Computed values

Q: What does BLYP give for Sm-type lithium?
A: The mean density of states in a window of roughly ±0.2 eV centred on E_F is 0.491 states/eV per atom, the mean Fermi speed is 7.666 10⁵ m/s, the orientationally averaged unscreened plasma frequency is 6.566 eV, the ħω_p,ab is 6.552 eV, the unscreened plasma frequency along c is 6.595 eV and the bulk resistivity × MFP, directional mean is 9.437 10⁻¹⁶ Ω m².
In experiments on Li (Im-3m), the plasma energy is 6.4 eV (Drude fit to optical data) and the plasma energy is 6.4 eV (by fitting optical data).